Gd2Cu2In (P4/mbm): theory against experiment

Lattice constant c. Calculations give 3.761 Å with GGA-PBEsol. Measurements give 3.81 Å (polycrystal, powder X-ray diffraction).

Lattice constant a. Calculations give 7.438 Å with GGA-PBEsol. Measurements give 7.523 Å (polycrystal, powder X-ray diffraction).